Simulation summary

Measurements on unstrained In0.5Ga0.5P (alloy) find a band gap of 1.99 eV (13 K, direct). Calculations on ordered In0.5Ga0.5P in P3m1 ((0001)-plane biaxial strain: -1.6%) with HSE06@PBE yield a calculated band gap Eg of 1.30 eV.
With DFT-PBE, we obtain for TlLuTe2 in R-3m (in the TlSbTe2 lattice) an average distance from each atom to its closest neighbor of 3.179 Å and an average Lu-site bond length (6 nearest neighbors) of 3.077 Å.
Calculations on BaCoAlF7 in C2/c with PBE+U yield a calculated band gap on the k-point mesh, which may exceed the true gap (0 if below 0.1 eV) of 3.33 eV.
As measured, unstrained Sb2Te3 (tetradymite, R-3m) has a band gap of 0.3 eV (298 K). Calculations on antimony telluride in R-3m ((0001)-plane biaxial strain: -2%) with PBE+D3(BJ) yield a calculated band gap Eg of 0.00 eV.
Calculations on cubic strontium magnesium tungstate ((001)-plane biaxial strain: +3.6%) with DFT-r2SCAN yield a calculated density of 6.094 g cm⁻³, an average distance from each atom to its closest neighbor of 2.114 Å, a shortest O nearest-neighbour distance of 1.902 Å, a distance from oxygen to the furthest atom in its first coordination sphere of 2.153 Å and a (001) out-of-plane strain of -2.059 %.
Calculations on In2AuSn in P3m1 with SevenNet-l3i5 (machine-learned potential) (remark: without LO-TO splitting) yield a highest-frequency Γ mode without LO–TO splitting of 116 1/cm.
With DFT-PBEsol, we obtain for YAgSi in P-62m a D(E) averaged from about 0.2 eV below to about 0.2 eV above EF of 0.165 states/eV per atom, a Voigt–Reuss–Hill shear modulus of 61.50 GPa, an aggregate Young's modulus Y (VRH) of 153.4 GPa, a C11 of 168.8 GPa, a C12 of 57.50 GPa and a C13 of 71.82 GPa.
When Nb2O5 (C2/c) is measured, the volume is 11.91 Å³/atom (diffraction). With DFT-PBE, we obtain for niobium pentoxide in I4/mmm a V/N of 19.2 Å³/atom.
With DFT-PBEsol, we obtain for Fe3Co3PtNi5 in Pm a shortest Co nearest-neighbour distance of 2.390 Å and a distance from cobalt to the furthest atom in its first coordination sphere of 2.640 Å.
Calculations on CaSrHf2O6 in Amm2 with HSE06@PBE yield a calculated band gap Eg of 5.61 eV.
With PET-MAD-S 1.6+D3(BJ) (machine-learned potential), we obtain for ordered In0.5Ga0.5S0.5Te0.25Se0.25 in P31m a V/N of 26.8 Å³/atom.
Calculations on ordered Ba0.5Ca0.5HgO2 in P4/mmm with MACE-MPA-0 (machine-learned potential) yield a formation enthalpy of -1.52 eV per atom.
When unstrained InS (orthorhombic, Pnnm) is measured, the band gap is 1.9 eV. Calculations on InS in Pnnm (+4.5% shear strain between [100] and [001]) with B3LYP yield a calculated band gap Eg of 2.55 eV.
Calculations on ordered Ir2Ge0.5Si0.5 in R-3m with MACE-MPA-0 (machine-learned potential) yield a V/N of 15.6 Å³/atom.
Calculations on ordered Mg0.25Zn0.75O in Cm (uniaxial strain ∥ [001]: +0.5%) with rigid-ion Morse (force field) yield a strain energy Es of 0.090 meV/atom and a uniaxial stress (tension positive) of 0.491 GPa.
Calculations on HfZrCl6 in P312 with PBE+D3(BJ) yield a D(E) averaged from about 0.2 eV below to about 0.2 eV above EF of 0.845 states/eV per atom.
With DFT (LDA), we obtain for ZrSnTe4 in P2/m (uniaxial strain ∥ [001]: +1%) a D(E) averaged from about 0.2 eV below to about 0.2 eV above EF of 0.483 states/eV per atom.
With DFT (LDA), we obtain for L12 HfRh3 (under 12 GPa pressure) a D(E) averaged from about 0.2 eV below to about 0.2 eV above EF of 0.826 states/eV per atom and an average vF of 4.554 10⁵ m/s.
Calculations on La3Pt3Sb4 in I-43d with DFT-PBEsol yield a D(E) averaged from about 0.4 eV below to about 0.4 eV above EF of 0.787 states/eV per atom.
With rigid-ion Morse (force field), we obtain for ordered Mg0.5Zn0.5O in Cm (54% unlike-species pairs, Cm ordering) a total energy with respect to the Pmn21-ordered phase of 0.509 meV/atom.
Calculations on Ni2Cu3Al2 in R3m (-1% biaxial strain in the (0001) plane) with DFT-PBEsol yield an a of 2.601 Å, a c of 42.06 Å, a calculated density of 7.316 g cm⁻³, an average distance from each atom to its closest neighbor of 2.465 Å, a shortest Al nearest-neighbour distance of 2.429 Å and a distance from aluminum to the furthest atom in its first coordination sphere of 2.601 Å.
Calculations on FeCo2Ni3 in C2/m with EAM (force field) yield a V/N of 11.1 Å³/atom.
Calculations on NaKClI in R3m (at 2 GPa) with DFT-PBE yield an ε(0) of 5.6.
Calculations on HfWN2 in P-6 ((0001)-plane biaxial strain: +2.25%) with DFT-PBEsol yield a V/N of 11.7 Å³/atom.